Simulation summary

We ran GFN1-xTB (tight binding) on ordered Hf$_{0.25}$Zr$_{0.25}$Ti$_{0.5}$Se$_{2}$ [C222] (-0.75% biaxial strain in the (010) plane) and found that its atomic volume is 24.0 Å^3/atom.
When LiWO3 [Pm-3m] is calculated with SevenNet-l3i5 (machine-learned potential), the atomic volume is 12.4 Å^3/atom.
We ran PET-OMat-S+D3(BJ) (machine-learned potential) on InBPAs [R3m] and found that its atomic volume is 19.3 Å^3/atom.
We ran DFT-PBEsol on ordered Ta$_{0.5}$Nb$_{0.5}$P [Imm2] (+2% biaxial strain in the (100) plane) and found that its atomic volume is 15.9 Å^3/atom.
We ran BLYP on Nb$_{2}$VN$_{3}$ [Immm] and found that its atomic volume is 10.7 Å^3/atom.
We ran revPBE on ZnGeN$_{2}$ [P3m1] and found that its atomic volume is 12.2 Å^3/atom. Experimentally, ZnGeN2 (Pna21) has a volume of 11.40 Å³/atom (diffraction).
We ran SevenNet-0 (machine-learned potential) on HfWO$_{5}$ [Pmc2$_{1}$] and found that its atomic volume is 20.0 Å^3/atom.
When ordered W$_{0.25}$Mo$_{0.75}$ [C2/m] is calculated with DFT-PBEsol, the atomic volume is 15.4 Å^3/atom.
We ran rigid-ion Morse (force field) on Ba$_{2}$TiSnO$_{6}$ [P4/mmm] (+1% biaxial strain in the (100) plane) and found that its atomic volume is 13.6 Å^3/atom.
When HfZr3S8 [I-42m] (at 1.5 GPa) is calculated with DFT-PBE, the atomic volume is 20.5 Å^3/atom.
When InGaPAs [R3m] (+1% biaxial strain in the (0001) plane) is calculated with DFT-PBE, the atomic volume is 25.5 Å^3/atom.
We ran PET-MAD-S 1.6 (machine-learned potential) on SiGe$_{2}$ [P$\bar{6}$m2] and found that its atomic volume is 21.9 Å^3/atom.